Simulation summary

hybrid DFT (HSE06) run on RbGeH3 (space group P21/m, #11) finished: ω_max(Γ) of the simulation cell = 1792 1/cm
HISS run on RhSn2 (space group Fm-3m, #225), under biaxial strain of -2% in the (001) plane finished: frequency of the lowest Γ-point optical mode (negative values denote imaginary frequencies) = 136.9 1/cm
PET-MAD-S 1.6 (machine-learned potential) run on Ga5As4Sb (space group I-4m2) finished: K0 = 60 GPa
PBEsol+DMFT run on KFeO3 (space group R3, #146) finished: maximum long-time d-shell magnetic moment in the paramagnetic phase = 2.813 μ_B, max. instantaneous d moment = 3.088 μ_B
DFT (PBEsol) run on Sn5GeSi3C (space group Cm) finished: E_f = 0.32 eV atom⁻¹
DFT (r2SCAN) run on Si5C (space group P-6m2, #187), -2% uniaxial strain parallel to [1-100] (remark: without LO-TO splitting) finished: highest phonon wavenumber at q = 0 (without LO–TO splitting) = 735 1/cm
TM run on RhAl3 (space group Pm-3n, #223) finished: E_f = -0.57 eV atom⁻¹
vdW-DF3-opt1 run on Pb4F4I3Br (space group I4mm, #107) finished: CBM effective mass = 0.39 m₀
PET-OMat-S (machine-learned potential) run on Al5NAs4 (space group Imm2, #44) finished: frequency of the lowest Γ-point optical mode (negative values denote imaginary frequencies) = 76.64 1/cm
PET-OMAD-S (machine-learned potential) run on BaCu2HfSe4 (space group I222, #23) (remark: without LO-TO splitting) finished: highest phonon wavenumber at q = 0 (without LO–TO splitting) = 272 1/cm
PET-OMAD-S (machine-learned potential) run on TaMo3C2N2 (space group P3m1, #156) finished: K0 = 335 GPa
DFT (PBEsol) run on TaPO5 (space group P4/nmm, #129), at 20 GPa finished: cell volume per atom = 10.7 Å3/atom; vs experimental value: TaPO5 (P21/c) at ambient pressure: volume 14.08 Å³/atom (diffraction)
hybrid DFT (HSE06) run on Mg2RhAl2In (space group C2/m) (remark: doubtful: the cell and its end members may not have kept one structure) finished: ΔE_mix vs. R-3m Mg2RhAl3 and R-3m Mg2RhIn3 = 22.81 meV atom⁻¹
DFT (PBEsol) run on MgAg2SnSe4 (space group I-42m, #121), under biaxial strain of +1% in the (100) plane finished: strain energy = 0.546 meV atom⁻¹, mean in-plane stress (negative in compression) = 0.335 GPa
DFT (PBEsol) run on Sb4GaP4As (space group Imm2), on the lattice of In4GaP4As finished: theoretical energy band gap = 0.00 eV
hybrid DFT (HSE06) run on Ga4NP3 (space group Pmm2) finished: cell volume per atom = 17.8 Å3/atom